Simulation summary

We ran r2SCAN on calcium platinum antimonide (Ca₅Pt₂Sb) (I4/mcm) and found that its total magnetic moment per atom is 0.00 μB/atom.

When the Zr-Ag-Au compound ZrAg₂₀Au₁₅ (Pmm2) is calculated with r2SCAN, the total magnetic moment per atom is 0.00 μB/atom.

We ran r2SCAN on Ca₂₇(SO)(O₂)₂₆ (I4mm) and found that its total magnetic moment per atom is 0.00 μB/atom.

When calcium magnesium oxide (CaMgO₂) (Pmmn) is calculated with r2SCAN, the total magnetic moment per atom is 0.00 μB/atom.

We ran r2SCAN+rVV10 on Mg₈Cd₁₆Zn₇MnSe₃₂ (I-4) (remark: the magnetic order is undecided) and found that its total magnetic moment per atom is 0.08 μB/atom.

We ran r2SCAN on ScPd2Pb (Fm-3m) and found that its total magnetic moment per atom is 0.00 μB/atom.

We ran PBEsol on the Mg-Zr-Sn compound MgZr₆Sn (P-6m2) and found that its total magnetic moment per atom is 0.00 μB/atom.

We ran r2SCAN on ordered Mg₀.₅Hg₀.₅S (I-42d) and found that its total magnetic moment per atom is 0.00 μB/atom.

When antiperovskite Sr₃GeO (Pnma) is calculated with HSE06, the total magnetic moment per atom is 0.00 μB/atom.

When rhombohedral BaCeO3 (R-3c) is calculated with r2SCAN+rVV10, the total magnetic moment per atom is 0.00 μB/atom.

When the Au-Zn compound AuZn₄ (I4/m) is calculated with r2SCAN, the total magnetic moment per atom is 0.00 μB/atom.

We ran r2SCAN on Sc₂PTe (R-3m) and found that its total magnetic moment per atom is 0.00 μB/atom.

We ran r2SCAN on Y3GaO (Cmcm) and found that its total magnetic moment per atom is 0.00 μB/atom.

When manganese iron germanide (Mn₄FeGe₃) (P-31m) is calculated with r2SCAN, the total magnetic moment per atom is 1.88 μB/atom. Measurements on Mn0.8Fe0.2Ge0.6 (alloy, P63/mcm) find a saturation moment per atom of 1.469 μB (saturation moment per metal atom).

When zirconium tin oxide (Zr₇SnO₁₆) (P1) is calculated with r2SCAN, the total magnetic moment per atom is 0.00 μB/atom.

When copper zinc aluminum fluoride (Cu₂ZnAlF₇) (Imma) is calculated with r2SCAN, the total magnetic moment per atom is 0.00 μB/atom.

We ran r2SCAN on the Y-Co-Ga compound Y₃Co₂Ga₉ (Immm) and found that its total magnetic moment per atom is 0.00 μB/atom.

When manganese tantalum telluride (MnTa₂Te₆) (C2/m) is calculated with r2SCAN+rVV10 (remark: the magnetic order is undecided), the total magnetic moment per atom is 0.00 μB/atom.

When SrAg₈Cd₃Zn₁₂Ga₈S₃₂ (P1) is calculated with r2SCANh, the total magnetic moment per atom is 0.00 μB/atom.

We ran vdW-DF-cx on yttrium iron silicide (YFeSi) (P4/nmm) and found that its total magnetic moment per atom is 0.00 μB/atom.

We ran r2SCAN on cobalt aluminum germanide (Co₄Al₃Ge) (Im-3m) and found that its total magnetic moment per atom is 0.00 μB/atom.

When CoTi2O5 (Cmcm) is calculated with HSE06, the total magnetic moment per atom is 0.00 μB/atom.

We ran r2SCAN on Ca16TiSi7O32 (P1) and found that its total magnetic moment per atom is 0.00 μB/atom.

When cadmium zinc iridium telluride (Cd₈Zn₃IrTe₁₂) (P1) is calculated with r2SCAN+rVV10, the total magnetic moment per atom is 0.04 μB/atom.

We ran r2SCAN on rock-salt InN (Fm-3m) and found that its total magnetic moment per atom is 0.00 μB/atom.

We ran r2SCAN on BaTe₂O₆ (Cmcm) and found that its total magnetic moment per atom is 0.00 μB/atom.

We ran r2SCAN+rVV10 on samarium ruthenium zinc antimonide (Sm₁₆RuZn₇Sb₃₂) (I-42m) (remark: 4f moments left out; the magnetic order is undecided) and found that its total magnetic moment per atom is 0.00 μB/atom.

When praseodymium iridium chloride (PrIrCl) (P-3m1) is calculated with r2SCAN+rVV10 (remark: 4f moments left out), the total magnetic moment per atom is 0.00 μB/atom.

We ran HSE06+D3 on chalcopyrite AgInSe2 (I-42d) and found that its total magnetic moment per atom is 0.00 μB/atom.

When FeBe₈Ge₃Si₄P₁₆ (I-4) is calculated with r2SCAN (remark: the magnetic order is undecided), the total magnetic moment per atom is 0.12 μB/atom.

When the Ta-Mn-Co compound TaMnCo₄ (F-43m) is calculated with r2SCAN, the total magnetic moment per atom is 1.55 μB/atom.

When In4Sb2S9 (P21/m) is calculated with r2SCAN+rVV10, the total magnetic moment per atom is 0.00 μB/atom.